DFT results

Q: What does SevenNet-l3i5 (machine-learned potential) give for K2WCl6 [Fm-3m]?
A: The arithmetic mean of the Voigt and Reuss shear moduli is 3.75 GPa, the VRH Young's modulus is 10.11 GPa, the elastic constant C11 is 13.70 GPa, the elastic constant C12 is 9.92 GPa, the elastic constant C44 is 5.91 GPa and the Poisson's ratio (Voigt–Reuss–Hill average) is 0.349.

Q: What does PBEsol give for CdZnO2 [P3m1]?
A: The arithmetic mean of the Voigt and Reuss shear moduli is 23.73 GPa, the VRH Young's modulus is 66.68 GPa, the elastic constant C11 is 144.0 GPa, the elastic constant C12 is 92.90 GPa, the elastic constant C13 is 99.37 GPa and the elastic constant C33 is 198.4 GPa.

Task: estimate the PBE result for As1 In3 P1 Sb1 [Cm].
Answer: arithmetic mean of the Voigt and Reuss shear moduli 24.58 GPa, VRH Young's modulus 62.76 GPa, Poisson's ratio (Voigt–Reuss–Hill average) 0.277, hardness (Vickers, empirical estimate) 3.712 GPa, longitudinal sound velocity vl (polycrystalline) 3.922 km/s and aggregate shear-wave velocity VS 2.180 km/s

Q: What does MACE-MPA-0 (machine-learned potential) give for Al1 P1 [Pa-3] (on the lattice of AlAs)?
A: The arithmetic mean of the Voigt and Reuss shear moduli is 38.04 GPa, the VRH Young's modulus is 91.17 GPa, the elastic constant C11 is 103.2 GPa, the elastic constant C12 is 23.96 GPa, the elastic constant C44 is 37.01 GPa and the Poisson's ratio (Voigt–Reuss–Hill average) is 0.198.

Q: What does Stillinger-Weber (force field) give for wurtzite HgTe [P63mc]?
A: The arithmetic mean of the Voigt and Reuss shear moduli is 14.44 GPa, the VRH Young's modulus is 38.89 GPa, the elastic constant C11 is 62.67 GPa, the elastic constant C12 is 33.65 GPa, the elastic constant C13 is 30.61 GPa and the elastic constant C33 is 65.71 GPa.
When HgTe (F-43m) is measured, the shear modulus is 14.6 GPa (290 K, Hill average from single-crystal stiffnesses) and the Young's modulus is 39.4 GPa (290 K, Hill average from single-crystal stiffnesses).

Q: What does PBEsol give for Ca2ZrTiO6 [P4/mmm]?
A: The arithmetic mean of the Voigt and Reuss shear moduli is 96.46 GPa, the VRH Young's modulus is 244.8 GPa, the elastic constant C11 is 301.0 GPa, the elastic constant C12 is 146.8 GPa and the elastic constant C13 is 84.82 GPa.

Q: What does PET-OMat-S (machine-learned potential) give for GeSi3C3Sn [P3m1]?
A: The arithmetic mean of the Voigt and Reuss shear moduli is 78.86 GPa, the VRH Young's modulus is 196.6 GPa, the elastic constant C11 is 216.4 GPa, the elastic constant C12 is 68.05 GPa, the elastic constant C13 is 77.59 GPa and the elastic constant C33 is 298.0 GPa.

Q: What does PBE give for InGaPSb [Pmm2] (on the lattice of InGaAsSb)?
A: The arithmetic mean of the Voigt and Reuss shear moduli is 27.07 GPa, the VRH Young's modulus is 65.42 GPa, the Poisson's ratio (Voigt–Reuss–Hill average) is 0.208, the longitudinal sound velocity vl (polycrystalline) is 3.958 km/s, the aggregate shear-wave velocity VS is 2.402 km/s and the ΘD (elastic) is 254.8 K.

Q: What does PET-OMat-S (machine-learned potential) give for Pb3SnS4 [Cmmm]?
A: The arithmetic mean of the Voigt and Reuss shear moduli is 26.60 GPa, the VRH Young's modulus is 68.35 GPa, the Poisson's ratio (Voigt–Reuss–Hill average) is 0.285, the longitudinal sound velocity vl (polycrystalline) is 3.606 km/s, the aggregate shear-wave velocity VS is 1.979 km/s and the ΘD (elastic) is 220.2 K.

Task: estimate the MACE-MPA-0+D3(BJ) (machine-learned potential) result for ordered Sn0.25Si0.75O2 [C2].
Answer: arithmetic mean of the Voigt and Reuss shear moduli 23.93 GPa and VRH Young's modulus 44.90 GPa

Task: estimate the MACE-MPA-0 (machine-learned potential) result for ordered Ta1.5Nb0.5C [P21/m].
Answer: arithmetic mean of the Voigt and Reuss shear moduli 122.2 GPa, VRH Young's modulus 320.5 GPa, highest zone-center phonon frequency of the computed cell 638.8 1/cm, energy difference ΔE with respect to the P2/m ordered configuration 0.017 meV/atom, Poisson's ratio (Voigt–Reuss–Hill average) 0.311 and longitudinal sound velocity vl (polycrystalline) 5.826 km/s

Task: estimate the WC result for wurtzite GaAs [P63mc].
Answer: arithmetic mean of the Voigt and Reuss shear moduli 40.92 GPa, VRH Young's modulus 103.0 GPa, elastic constant C11 131.2 GPa, elastic constant C12 47.43 GPa and elastic constant C13 32.04 GPa
Measurements on GaAs (F-43m) find a Young's modulus of 117 GPa. Measurements on GaAs (phase not stated) find a shear modulus of 46.6 GPa (isotropic average).

Task: estimate the PBEsol result for AgMgBO3 [P63/mmc].
Answer: arithmetic mean of the Voigt and Reuss shear moduli 28.59 GPa, VRH Young's modulus 79.81 GPa and Poisson's ratio (Voigt–Reuss–Hill average) 0.396

Task: estimate the PET-OMat-S (machine-learned potential) result for Fe1 Mn1 Pt6 [P4/mmm].
Answer: arithmetic mean of the Voigt and Reuss shear moduli 77.44 GPa, VRH Young's modulus 205.1 GPa, elastic constant C11 263.2 GPa, elastic constant C12 160.8 GPa, elastic constant C13 159.5 GPa and elastic constant C33 261.5 GPa

Task: estimate the SevenNet-0 (machine-learned potential) result for rock-salt ScN [Fm-3m].
Answer: arithmetic mean of the Voigt and Reuss shear moduli 97.30 GPa, VRH Young's modulus 246.1 GPa, elastic constant C11 285.0 GPa, elastic constant C12 118.6 GPa, elastic constant C44 108.0 GPa and Poisson's ratio (Voigt–Reuss–Hill average) 0.264

Q: What does r2SCAN give for diamond (C)?
A: The arithmetic mean of the Voigt and Reuss shear moduli is 551.6 GPa, the VRH Young's modulus is 1178 GPa, the elastic constant C11 is 1118 GPa, the elastic constant C12 is 122.4 GPa and the elastic constant C44 is 590.6 GPa.
When it is measured, the shear modulus is 535.7 GPa (diamond, isotropic polycrystal average), the Young's modulus is 1143 GPa (single crystal), the C11 is 1079 GPa (single crystal, 300 K), the C12 is 125 GPa (diamond, 300 K) and the C44 is 574 GPa (diamond, single crystal, 300 K, inelastic X-ray scattering).

Q: What does PET-OMat-S (machine-learned potential) give for W3Cr5 [Cmm2]?
A: The arithmetic mean of the Voigt and Reuss shear moduli is 124.5 GPa, the VRH Young's modulus is 318.1 GPa, the Poisson's ratio (Voigt–Reuss–Hill average) is 0.278, the longitudinal sound velocity vl (polycrystalline) is 5.701 km/s, the aggregate shear-wave velocity VS is 3.162 km/s and the ΘD (elastic) is 440.1 K.

Q: What does PBE give for rutile SnO2 [P42/mnm]?
A: The arithmetic mean of the Voigt and Reuss shear moduli is 79.79 GPa, the VRH Young's modulus is 203.9 GPa, the elastic constant C11 is 186.9 GPa, the elastic constant C12 is 127.2 GPa and the elastic constant C13 is 109.5 GPa.
Measurements on it find a shear modulus of 101.7 GPa, a Young's modulus of 233 GPa, a C11 of 261.7 GPa (cassiterite (rutile structure), 298 K), a C12 of 177.2 GPa (cassiterite (rutile structure), 298 K) and a C13 of 155.5 GPa (cassiterite (rutile structure), 298 K).

Task: estimate the MACE-MPA-0 (machine-learned potential) result for Au2 Nb1 [P6/mmm] (at 3 GPa).
Answer: arithmetic mean of the Voigt and Reuss shear moduli 67.50 GPa, VRH Young's modulus 183.7 GPa, elastic constant C11 334.1 GPa, elastic constant C12 191.2 GPa, elastic constant C13 126.5 GPa and elastic constant C33 416.8 GPa

Q: What does PET-MAD-S 1.6 (machine-learned potential) give for C2 Si1 Ta1 [P63mc]?
A: The arithmetic mean of the Voigt and Reuss shear moduli is 93.31 GPa, the VRH Young's modulus is 243.3 GPa, the elastic constant C11 is 352.4 GPa, the elastic constant C12 is 94.58 GPa, the elastic constant C13 is 161.1 GPa and the elastic constant C33 is 323.6 GPa.

Task: estimate the GFN1-xTB (tight binding) result for Al2PAs [Cm].
Answer: arithmetic mean of the Voigt and Reuss shear moduli 33.60 GPa and VRH Young's modulus 86.77 GPa

Q: What does spline MEAM (force field) give for Ti [Fm-3m]?
A: The arithmetic mean of the Voigt and Reuss shear moduli is 40.16 GPa, the VRH Young's modulus is 106.1 GPa, the energy relative to hcp is 38.72 meV/atom, the Poisson's ratio (Voigt–Reuss–Hill average) is 0.321, the longitudinal sound velocity vl (polycrystalline) is 5.842 km/s and the aggregate shear-wave velocity VS is 3.001 km/s.
Measurements on Ti (P63/mmc) find a shear modulus of 43.8 GPa (293 K, isotropic aggregate), a Young's modulus of 110 GPa (approximate) and a Poisson's ratio of 0.32 (commercially pure). Measurements on Ti (hcp, P63/mmc) find a transverse speed of sound of 3092 m/s (polycrystal). Measurements on Ti (phase not stated) find a longitudinal speed of sound of 6070 m/s, or 6.07 km/s (polycrystal, 293 K, isotropic, unbounded solid).

Task: estimate the SevenNet-l3i5 (machine-learned potential) result for Al1 Ga1 N3 Sc1 [Cm].
Answer: arithmetic mean of the Voigt and Reuss shear moduli 68.51 GPa, VRH Young's modulus 180.2 GPa, Poisson's ratio (Voigt–Reuss–Hill average) 0.315, longitudinal sound velocity vl (polycrystalline) 7.839 km/s, aggregate shear-wave velocity VS 4.073 km/s and ΘD (elastic) 587.8 K

Q: What does SevenNet-l3i5 (machine-learned potential) give for Al1 S2 Si2 V1 [P4mm]?
A: The arithmetic mean of the Voigt and Reuss shear moduli is 37.24 GPa, the VRH Young's modulus is 98.09 GPa, the elastic constant C11 is 176.8 GPa, the elastic constant C12 is 73.20 GPa, the elastic constant C13 is 42.90 GPa and the elastic constant C33 is 143.8 GPa.